First-principles data

Calculations on Ag3Cu3P2S8 (space group P1) with hybrid DFT (HSE06) yield a calculated minimum direct band gap of 2.615 eV. Measurements on Ag1.5Cu1.5PS4 (alloy, Pmn21) find a band gap of 2.37 eV (diffuse reflectance).
With DFT (r2SCAN), we obtain for PdPtSi2 (space group P2_1/m) (ε_biax = +1.2% in the (010) plane) an electronic density of states near the Fermi level (within about 0.2 eV) of 0.243 states/eV per atom, an E_strained − E_unstrained of 3.013 meV per atom and an avg. in-plane stress (+ = tension) of 2.572 GPa.
With DFT-PBEsol, we obtain for LiTe2V (space group P-3m1) a ΔHf of -0.4 eV/atom.
Calculations on Be2CdSe4Zn (space group I-42m) with PET-OMat-S (machine-learned potential) yield a lowest zone-center optical phonon frequency (negative if imaginary) of 76.52 cm-1.
With DFT-PBEsol, we obtain for Ir5Ti (space group F-43m) a ΔHf of 0.2 eV/atom.
Calculations on Co2O3 (space group Ia-3) with DFT (r2SCAN) yield a V/N of 9 Å^3/atom.
Calculations on CuNbRh2Ti (space group Ama2) with r²SCAN+rVV10 yield a ΔHf of -0.3 eV/atom.
Calculations on PdSnV6 (space group P3) with DFT (r2SCAN) yield a density of 7.692 g cm⁻³, an average distance from each atom to its closest neighbor of 2.443 Å, a unit-cell parameter a of 6.885 Å, a c of 8.372 Å and an average V-site bond length (first coordination sphere) of 2.794 Å.
Calculations on Au2Se2SiTe2Zn (space group C2) with DFT-PBEsol yield an average Au-site bond length (4 nearest neighbors) of 2.711 Å.
With rev-vdW-DF2, we obtain for ZnHgS2 (space group P21/m) a V/N of 24 Å^3/atom.
Calculations on Br2CO4 (space group Pna2_1) with rVV10 yield a me* of 2.51 m_0.
Calculations on Al4Cu3Ru (space group P4/mmm) with HSE12s yield a second-order elastic constant C33 of 171.7 GPa, a second-order elastic constant C44 of 104.9 GPa, an isotropic Poisson ratio (VRH) of 0.319, an isotropic aggregate VP of 5.878 km/s, an isotropic aggregate VS of 3.032 km/s and a ΘD (elastic) of 428.1 K.